Formula & Symmetry & System & Theory & Calculated band gap [eV] & expt. \\
\hline
Pd4SnBi & F-43m & - & rev-vdW-DF2 & 0.00 & - \\
monoclinic MoZnO$_{4}$ & #14 & - & hybrid DFT (HSE06) & 5.97 & MoZnO4 (P2/c): band gap = 3.17 eV (powder, diffuse reflectance) \\
monoclinic Ge$_{2}$SSe$_{3}$ & #5 & - & hybrid DFT (HSE06) & 2.75 & - \\
rhombohedral SnRbP & #160 & - & mBJ & 1.59 & - \\
tetragonal SnHf$_{2}$Mg & #123 & - & hybrid DFT (HSE06) & 0.00 & - \\
orthorhombic MoTa$_{2}$Si$_{6}$ & #21 & - & mBEEF & 0.00 & - \\
tetragonal Ga$_{4}$GeO$_{4}$ & #82 & - & hybrid DFT (HSE06) & 1.73 & - \\
VIr3 & Pm-3m & +3% uniaxial strain along [001], other dimensions held & rSCAN & 0.00 & - \\